hexagonal SnC₇ (P6̄m2) was studied in PBE+D3(BJ), where its density of states N(E) averaged over approximately E_F ± 0.2 eV equals 0.099 states/eV per atom.
Experimentally, unstrained Cu2HgI4 (I-42m) has a volume of 32.45 Å³/atom (diffraction). Within PET-MAD-S 1.6+D3(BJ) (machine-learned potential), beta-Cu₂HgI₄ (ε_[110] = -1.2%, uniaxial) is found to have a volume per atom of 31.8 A^3/atom.
tetragonal CePbCuO₄ (I4mm) was studied in SevenNet-0 (machine-learned potential), where its Hill shear modulus equals 23.13 GPa, its Young's modulus (Voigt–Reuss–Hill average) equals 57.91 GPa, its elastic modulus C11 equals 156.6 GPa, its elastic modulus C12 equals 89.52 GPa, its elastic modulus C13 equals 7.94 GPa and its elastic modulus C33 equals 18.36 GPa.
Within PBEsol, orthorhombic BiAlPAs (Pmm2) (pressurized to 2 GPa) (remark: doubtful) is found to have a density of states N(E) averaged over approximately E_F ± 0.2 eV of 0.196 states/eV per atom.